| Crystal | Space group | Case | Theory | Remark | Result | lab value |
|---|---|---|---|---|---|---|
| CaTiIr2 | P4/mmm | - | DFT-LDA | - | electronic density of states near the Fermi level (within about 0.2 eV) 0.379 states/eV per atom | - |
| TaK7O6 | No. 146 | - | r2SCAN meta-GGA | - | V/N 17.8 Å³/atom | - |
| smithsonite (ZnCO3) | No. 167 | -2% isotropic strain within the (11-20) plane | DFT (PBEsol) | - | V/N 9.1 Å³/atom | unstrained ZnCO3 (R-3c): volume 9.39 Å³/atom (diffraction) |
| CuAu-ordered GaInP2 | No. 115 | - | r2SCAN meta-GGA | - | lattice parameter along the a axis 4.001 angstrom; lattice constant c 5.713 angstrom; volumetric mass density 4.474 g/cm^3; mean nearest-neighbour distance 2.425 angstrom; shortest interatomic distance involving Ga 2.390 angstrom | - |
| Zn2MgBa | No. 225 | - | WC | - | calculated band gap E_g 0.00 eV | - |
| Ti2PbO5 | No. 5 | - | optPBE-vdW | - | V/N 12.8 Å³/atom | - |
| quaternary Heusler SnNiCoMn | No. 216 | - | HSE06 hybrid DFT | - | softest optical mode frequency at q = 0 (negative if unstable) 188.8 1/cm | - |
| ZnInAlSeTe3 | P1 | - | DFT (PBEsol) | doubtful | average electron effective mass 0.13 mₑ | - |
| Rb4HCl3 | No. 65 | P = 4 GPa | M11 | - | calculated band gap E_g 9.54 eV | - |
| RhZrLiSi | No. 216 | - | MS2 | - | formation energy per atom -0.72 eV/atom | - |
| Au2BaP4 | No. 139 | - | r2SCAN+SOC | - | electronic density of states near the Fermi level (within about 0.2 eV) 0.303 states/eV per atom | - |
| Sn2ZrS2Se4 | No. 164 | - | r2SCAN+rVV10 | - | softest optical mode frequency at q = 0 (negative if unstable) 21.27 1/cm | - |
| YAgGe2S4 | P2/m | - | PET-OMat-S (machine-learned potential) | - | softest optical mode frequency at q = 0 (negative if unstable) -57.34 1/cm | - |
| RuNi2Nb2Ti | No. 139 | - | DFT (PBEsol) | - | V/N 14.0 Å³/atom | - |
| AgCa2NaBr6 | No. 146 | - | HSE06+BSE | - | E_B of the lowest-lying direct exciton 0.870 eV; lowest optically allowed excitonic transition energy 3.740 eV; real part of the complex refractive index at 589 nm with excitonic effects 1.974 | - |
| AlFeCo2 | No. 225 | ε_[111] = +0.75%, uniaxial | r2SCAN meta-GGA | - | lattice parameter along the a axis 5.668 angstrom; volumetric mass density 7.322 g/cm^3; mean nearest-neighbour distance 2.449 angstrom; shortest Al–neighbor distance in the first coordination shell 2.450 angstrom; first-shell Al bond distance (max.) 2.468 angstrom; mean lateral strain ε_lat -0.143 % | unstrained AlFeCo2 (Fm-3m): a = 5.73 Å (298 K) |
| BiNaSTe | No. 160 | - | r2SCAN meta-GGA | without LO-TO splitting | maximum zone-center phonon frequency (no LO-TO splitting) 201 1/cm | - |
| HgMnSr2O2Se2 | No. 8 | - | r2SCAN+rVV10 | - | average electron effective mass 0.23 mₑ | - |
| W4MoTa3 | No. 123 | - | r2SCAN meta-GGA | - | formation energy per atom -0.10 eV/atom | - |
| SnBa4Ge3O12 | No. 1 | - | MACE-MPA-0 (machine-learned potential) | - | bulk modulus K 47 GPa | - |
| MgTi2Hf | No. 123 | - | HSE06 hybrid DFT | - | calculated band gap E_g 0.00 eV | - |
| InGaAl2N4 | R-3m | -3% uniaxial strain along [0001] | HSE06 hybrid DFT | - | calculated band gap E_g 3.46 eV | - |
| Al5Ag | No. 10 | - | HSE06 hybrid DFT | doubtful: it includes the strain energy of another functional's geometry | formation energy per atom 0.01 eV/atom | - |
| Ga3SrBa2 | No. 2 | - | SOGGA11 | - | formation energy per atom -0.52 eV/atom | - |